DFT results

## barium zirconate in I4/mcm, under uniaxial strain of -1.5% in the [001] direction, other dimensions fixed
vdW-DF-cx results
calculated energy band gap: 3.3 eV
measured: unstrained BaZrO3 (Pm-3m): band gap 5.02 eV (powder, diffuse reflectance)